compound, symmetry, case, theory, result, measured
HfSiC₂, P6₃mc, -, PBEsol, lattice constant a 3.280 Å; cell length c 11.11 Å; ρ 7.398 g/cm^3; average nearest-neighbor distance ⟨dNN⟩ 1.964 Å, -
AlIn₇N₈, Cm, -, r²SCAN, lattice constant a 11.27 Å; lattice parameter b 6.975 Å; cell length c 8.253 Å; ρ 6.589 g/cm^3; average nearest-neighbor distance ⟨dNN⟩ 2.071 Å; β angle of the conventional unit cell 132.9 deg, -
ZnHgCd₂S₄, Cm, -, PBEsol, lattice constant a 25.76 Å; lattice parameter b 3.814 Å; cell length c 7.127 Å; ρ 5.872 g/cm^3; average nearest-neighbor distance ⟨dNN⟩ 2.419 Å; β angle of the conventional unit cell 90.21 deg, -
Ga₃InO₆, R3, -, LDA, lattice constant a 5.090 Å; cell length c 13.56 Å; ρ 6.877 g/cm^3; average nearest-neighbor distance ⟨dNN⟩ 1.940 Å; shortest In–neighbor distance in the first coordination shell 2.072 Å; longest In bond length in the first coordination shell 2.248 Å, -
La-123 (LaBCO), -, [001] axis strained uniaxially by +3%, PBEsol, lattice constant a 3.822 Å; lattice parameter b 3.896 Å; cell length c 12.02 Å; ρ 6.644 g/cm^3; average nearest-neighbor distance ⟨dNN⟩ 2.092 Å; shortest La–neighbor distance in the first coordination shell 2.497 Å, "Ba2LaCu3O7 (Pmmm): a = 3.897, b = 3.934, c = 11.791 Å (X-ray powder diffraction, on the paper's own axes)"
In₅PAs₄, I-4, +2% (001) biaxial strain, PBEsol, lattice constant a 9.748 Å; cell length c 5.906 Å; ρ 5.355 g/cm^3; average nearest-neighbor distance ⟨dNN⟩ 2.609 Å; shortest As–neighbor distance in the first coordination shell 2.646 Å; longest As bond length in the first coordination shell 2.651 Å, -
Y6Mn7Al16, I4/mmm, -, PBE, lattice constant a 8.908 Å; cell length c 12.93 Å, -
V₂ZnCdO₇, C2, +1.5% (001) biaxial strain, LDA, lattice constant a 6.672 Å; lattice parameter b 8.749 Å; cell length c 4.857 Å; ρ 4.710 g/cm^3; average nearest-neighbor distance ⟨dNN⟩ 1.774 Å; shortest Zn–neighbor distance in the first coordination shell 2.048 Å, -
Zn₂CaSb₂, P-3m1, -, LDA, lattice constant a 4.369 Å; cell length c 7.243 Å; ρ 5.746 g/cm^3; average nearest-neighbor distance ⟨dNN⟩ 2.744 Å; shortest Zn–neighbor distance in the first coordination shell 2.647 Å; longest Zn bond length in the first coordination shell 2.736 Å, "a = 4.434, c = 7.449 Å (trigonal CaAl2Si2 type, 173 K, single crystal x-ray diffraction)"
HfTi4Se10, P-3m1, -0.8% biaxial strain in the (0001) plane, PBE+D3(BJ), lattice constant a 3.506 Å; cell length c 29.48 Å; ρ 6.135 g/cm^3; average nearest-neighbor distance ⟨dNN⟩ 2.563 Å; shortest Ti–neighbor distance in the first coordination shell 2.545 Å; longest Ti bond length in the first coordination shell 2.547 Å, -
HfSSe, C2/m, -, PBE+D3(BJ), lattice constant a 13.41 Å; lattice parameter b 3.662 Å; cell length c 6.334 Å; ρ 6.954 g/cm^3; average nearest-neighbor distance ⟨dNN⟩ 2.577 Å; β angle of the conventional unit cell 117.3 deg, -
SnSiO4, P21, -, r²SCAN, lattice constant a 5.320 Å; lattice parameter b 4.244 Å; cell length c 7.736 Å; ρ 4.008 g/cm^3; average nearest-neighbor distance ⟨dNN⟩ 1.736 Å; β angle of the conventional unit cell 90.26 deg, -
BT2 (BaTi₂O₅), C2/m, -3% (001) biaxial strain, PBE, lattice constant a 16.52 Å; lattice parameter b 3.788 Å; cell length c 10.12 Å; ρ 5.041 g/cm^3; average nearest-neighbor distance ⟨dNN⟩ 1.965 Å; shortest O–neighbor distance in the first coordination shell 1.742 Å, "unstrained BaTi2O5 (monoclinic, C2): density 5.2 g/cm³ (single crystal)"
Fe7Co4Ni3, P4/mmm, -, PBEsol, lattice constant a 2.854 Å; cell length c 18.90 Å; ρ 8.657 g/cm^3; average nearest-neighbor distance ⟨dNN⟩ 2.425 Å; shortest Fe–neighbor distance in the first coordination shell 2.420 Å; longest Fe bond length in the first coordination shell 2.854 Å, -
Sn₂Hf₄SiGeO₁₆, P-4m2, -, PBEsol, lattice constant a 6.713 Å; cell length c 6.445 Å; ρ 7.478 g/cm^3; average nearest-neighbor distance ⟨dNN⟩ 1.863 Å, -
Ge2Si, Pmn21, -4.5% uniaxial strain along [001], LDA, lattice constant a 3.977 Å; lattice parameter b 11.94 Å; cell length c 5.282 Å; ρ 4.589 g/cm^3; average nearest-neighbor distance ⟨dNN⟩ 2.377 Å; shortest Ge–neighbor distance in the first coordination shell 2.368 Å, -
Ni₆CoMn, P4/mmm, +0.8% (001) biaxial strain, PBEsol, lattice constant a 3.512 Å; cell length c 6.943 Å; ρ 9.034 g/cm^3; average nearest-neighbor distance ⟨dNN⟩ 2.452 Å; shortest Ni–neighbor distance in the first coordination shell 2.441 Å; longest Ni bond length in the first coordination shell 2.498 Å, -
CaSn2ZnO4, I4mm, -2% biaxial strain in the (001) plane, PBE+D3(BJ), lattice constant a 5.447 Å; cell length c 9.356 Å; ρ 4.868 g/cm^3; average nearest-neighbor distance ⟨dNN⟩ 2.076 Å; shortest Zn–neighbor distance in the first coordination shell 1.993 Å; longest Zn bond length in the first coordination shell 1.993 Å, -
TiVGe2, Pmmm, at 6 GPa, PBEsol, lattice constant a 3.459 Å; lattice parameter b 3.720 Å; cell length c 4.412 Å; ρ 7.137 g/cm^3; average nearest-neighbor distance ⟨dNN⟩ 2.540 Å; shortest Ge–neighbor distance in the first coordination shell 2.540 Å, -
Ga₂InScO₆, P-3m1, -, PBEsol, lattice constant a 3.308 Å; cell length c 11.87 Å; ρ 5.837 g/cm^3; average nearest-neighbor distance ⟨dNN⟩ 1.979 Å, -
TlNaSb₂Se₄, C2/m, -, PBEsol, lattice constant a 14.48 Å; lattice parameter b 4.128 Å; cell length c 7.209 Å; ρ 6.154 g/cm^3; average nearest-neighbor distance ⟨dNN⟩ 2.863 Å; β angle of the conventional unit cell 99.88 deg, -
Zn₂MgO₃, Cm, -1.6% (001) biaxial strain, LDA, lattice constant a 16.41 Å; lattice parameter b 3.170 Å; cell length c 5.203 Å; ρ 4.981 g/cm^3; average nearest-neighbor distance ⟨dNN⟩ 1.938 Å; shortest O–neighbor distance in the first coordination shell 1.926 Å, -
Pd₄ZrSrAs₂, R-3m, at 2 GPa, PBEsol, lattice constant a 4.497 Å; cell length c 24.95 Å; ρ 8.600 g/cm^3; average nearest-neighbor distance ⟨dNN⟩ 2.671 Å; Sr-site bond length averaged over the 14 nearest neighbours 3.249 Å, -
AgNS₂, Imm2, -, r²SCAN+D3(BJ), lattice constant a 2.800 Å; lattice parameter b 9.666 Å; cell length c 5.212 Å; ρ 4.378 g/cm^3; average nearest-neighbor distance ⟨dNN⟩ 1.772 Å; shortest Ag–neighbor distance in the first coordination shell 2.135 Å, -